Simulation summary

In experiments on RuAl2 (Fddd), the band gap is 0.3 eV (polycrystal, 95% dense, Arrhenius fit of resistivity above 500 K).
Q: What does WC give for TiSi2-type RuAl₂ (remark: doubtful: the gap is so narrow that the bands may be crossed or inverted)?
A: The calculated band gap is 0.08 eV.

Experimentally, AlP (F-43m) has a band gap of 2.45 eV (300 K, indirect).
Q: What does PBEsol give for wurtzite aluminum monophosphide in P6₃mc?
A: The calculated band gap is 1.82 eV.